Simulation summary

Cd<sub>3</sub>Be<sub>2</sub>Se<sub>3</sub>Te<sub>2</sub> [R3m], at 4 gigapascals by r2SCAN => lattice constant a 3.805 angstrom, c lattice constant 49.29 angstrom, ρ 6.831 g/cm3, average nearest-neighbor distance 2.675 angstrom
Ta<sub>2</sub>Mn [I4/mmm] by r2SCAN => lattice constant a 3.090 angstrom, c lattice constant 9.739 angstrom, ρ 14.89 g/cm3, average nearest-neighbor distance 2.654 angstrom
C<sub>4</sub>O<sub>2</sub>S<sub>4</sub> [P2<sub>1</sub>/c], at 1.5 gigapascals by HSE06+D3 => lattice constant a 3.801 angstrom, b 10.56 angstrom, c lattice constant 8.046 angstrom, ρ 2.190 g/cm3, average nearest-neighbor distance 1.441 angstrom, distance from oxygen to the closest atom in its first coordination shell 1.211 angstrom [experiment: C4O2S4 (P21/c): a = 3.932, b = 10.886, c = 8.3 Å (on the paper's own axes)]
Ag<sub>2</sub>MoBr<sub>6</sub> [R-3], +0.5% strain applied along the [11-20] axis by r2SCAN+rVV10 => lattice constant a 6.861 angstrom, c lattice constant 17.81 angstrom, ρ 5.408 g/cm3, average nearest-neighbor distance 2.623 angstrom, distance from silver to the closest atom in its first coordination shell 2.808 angstrom, d<sub>max</sub> from Ag to its first coordination shell 2.864 angstrom
MnB4 [Pnnm], +2.25% uniaxial strain along [100] by r2SCAN => lattice constant a 4.699 angstrom, b 5.324 angstrom, c lattice constant 2.924 angstrom, ρ 4.458 g/cm3, average nearest-neighbor distance 1.771 angstrom, distance from boron to the closest atom in its first coordination shell 1.711 angstrom [experiment: unstrained MnB4 (monoclinic): density 4.45 g/cm³ (theoretical density from lattice)]
HfSn<sub>4</sub>Se<sub>10</sub> [P-3m1], +0.75% equibiaxial strain in (0001) by r2SCAN+D3(BJ) => lattice constant a 3.837 angstrom, c lattice constant 30.96 angstrom, ρ 6.070 g/cm3, average nearest-neighbor distance 2.709 angstrom, distance from tin to the closest atom in its first coordination shell 2.715 angstrom, d<sub>max</sub> from Sn to its first coordination shell 2.716 angstrom
Ag<sub>8</sub>SF<sub>6</sub> [R-3] by r2SCAN => lattice constant a 9.132 angstrom, c lattice constant 9.907 angstrom, ρ 7.026 g/cm3, average nearest-neighbor distance 2.210 angstrom
Pt<sub>5</sub>Ni<sub>7</sub> [P2] by PBEsol => lattice constant a 4.500 angstrom, b 7.818 angstrom, c lattice constant 4.557 angstrom, ρ 15.32 g/cm3, average nearest-neighbor distance 2.548 angstrom, lattice parameter β (conventional cell) 110.4 °
Ta3Ti2W3 [Immm], +1.6% uniaxial strain along [001] by r2SCAN => lattice constant a 3.216 angstrom, b 4.517 angstrom, c lattice constant 18.67 angstrom, ρ 14.58 g/cm3, average nearest-neighbor distance 2.736 angstrom, distance from tungsten to the closest atom in its first coordination shell 2.700 angstrom
HfTaTi<sub>2</sub>O<sub>8</sub> [C2/m], +4.5% equibiaxial strain in (001) by r2SCAN => lattice constant a 9.841 angstrom, b 6.449 angstrom, c lattice constant 4.447 angstrom, ρ 6.864 g/cm3, average nearest-neighbor distance 2.023 angstrom, distance from oxygen to the closest atom in its first coordination shell 2.014 angstrom
Se<sub>2</sub>S [P2<sub>1</sub>], -1.2% equibiaxial strain in (001) by HSE06+D3 => lattice constant a 4.325 angstrom, b 8.584 angstrom, c lattice constant 4.701 angstrom, ρ 3.616 g/cm3, average nearest-neighbor distance 2.201 angstrom, distance from selenium to the closest atom in its first coordination shell 2.200 angstrom
C5H10N2Te2 [C2/c], at 6 GPa by r2SCAN+D3(BJ) => lattice constant a 9.770 angstrom, b 8.977 angstrom, c lattice constant 7.388 angstrom, ρ 3.623 g/cm3, average nearest-neighbor distance 1.237 angstrom, distance from tellurium to the closest atom in its first coordination shell 2.198 angstrom
Ga<sub>5</sub>Al<sub>2</sub>As<sub>3</sub>Sb<sub>4</sub> [R3m] by r2SCAN => lattice constant a 4.216 angstrom, c lattice constant 72.18 angstrom, ρ 4.996 g/cm3, average nearest-neighbor distance 2.533 angstrom
Al<sub>2</sub>B<sub>3</sub>N<sub>5</sub> [I-4m2] by r2SCAN => lattice constant a 2.744 angstrom, c lattice constant 20.08 angstrom, ρ 3.436 g/cm3, average nearest-neighbor distance 1.683 angstrom
Sn<sub>4</sub>Si<sub>3</sub> [R3m], -1% equibiaxial strain in (0001) by r2SCAN => lattice constant a 4.257 angstrom, c lattice constant 74.61 angstrom, ρ 4.758 g/cm3, average nearest-neighbor distance 2.591 angstrom, distance from tin to the closest atom in its first coordination shell 2.597 angstrom, d<sub>max</sub> from Sn to its first coordination shell 2.825 angstrom
BaHfSb<sub>2</sub>O<sub>8</sub> [C2/m], -1.5% equibiaxial strain in (001) by HSE06 => lattice constant a 8.742 angstrom, b 5.837 angstrom, c lattice constant 8.080 angstrom, ρ 5.543 g/cm3, average nearest-neighbor distance 1.950 angstrom, distance from hafnium to the closest atom in its first coordination shell 2.021 angstrom